Computed values

1. double perovskite Ba2ScTaO6 in Fm-3m: OFR2 theoretical minimum direct band gap 3.203 eV; vs measured: band gap = 4.66 eV (powder, diffuse reflectance)
2. indium bismuth sulfide InBiS4 in P2/c: HSE06 theoretical bandgap 0.54 eV